First-principles data

At the DFT-PBEsol level, NaO3Br [P213] shows an E_form of -0.7 eV per atom. In the lab, it shows a formation enthalpy of -334 kJ/mol (298 K).
At the DFT-PBE level, Cu6In3Sc2GaO12 [P-31m] (remark: doubtful: it includes the strain energy of another functional's geometry) shows an E_form of -1.5 eV per atom.
According to PBE+D3(BJ), HfTaSe4 [P2/m] has an E_form of -1.0 eV per atom.
According to DFT (LDA), a sheet of NbGaS2Se2 [Pm] (1L nanosheet) (remark: doubtful: it includes the strain energy of another functional's geometry) has an E_form of -0.6 eV per atom.
According to MACE-MPA-0 (machine-learned potential), In2AlPAs2 [Cm] has an E_form of -0.3 eV per atom.
According to PET-MAD-S 1.6 (machine-learned potential), ScYAs2 [P4/mmm] has an E_form of -1.7 eV per atom.
At the SevenNet-0 (machine-learned potential) level, Sc2Ga2SiO8 [C2/m] shows an E_form of -2.6 eV per atom.
According to DFT-r2SCAN, η-Sn4Au [Ccce] (remark: doubtful: it includes the strain energy of another functional's geometry) has an E_form of 0.0 eV per atom. Measurements on Sn4Au (Aea2) find a formation enthalpy of -39.5 kJ/mol (solution calorimetry).